Simulation summary

HSE06 predicts that TaSi₄C₅ (No. 8) has a theoretical band gap of 0.00 eV. HISS predicts that Zr₂Hf₄Mg₃ (No. 2) has a theoretical band gap of 0.00 eV. r²SCAN predicts that TiTaSi2 (Immm) has a theoretical band gap of 0.00 eV. r²SCAN predicts that lithium bifluoride (No. 166) has a theoretical band gap of 9.16 eV. r²SCAN predicts that InHgRbBr₆ (No. 149) (constrained to the CsHgInBr₆ lattice) (remark: doubtful: a control may not isolate what it is meant to, or may not be quite as described) has a theoretical band gap of 2.65 eV. LDA predicts that Ru3Zn (P-6m2) has a theoretical band gap of 0.00 eV. HSE06 predicts that Nb6Cu3Ag (Amm2) (-2.25% biaxial strain in the (010) plane) has a theoretical band gap of 0.00 eV. r²SCAN+D3(BJ)-ATM gives Na₄H₂O₂BrCl (No. 6) a theoretical band gap of 4.37 eV. evGW@r²SCAN predicts that BaSr3Mg2Sb4 (Cm) has a theoretical band gap of 1.62 eV. As measured, AlP (F-43m) has a band gap of 2.45 eV (300 K, indirect absorption edge). DD-RSH-CAM predicts that wurtzite AlP (P63mc) has a theoretical band gap of 2.75 eV. HISS gives ordered In₀.₂₅Ga₀.₇₅P₀.₇₅Sb₀.₂₅ (No. 160) a theoretical band gap of 0.73 eV. HISS predicts that ZrBe₂ (No. 191) has a theoretical band gap of 0.00 eV.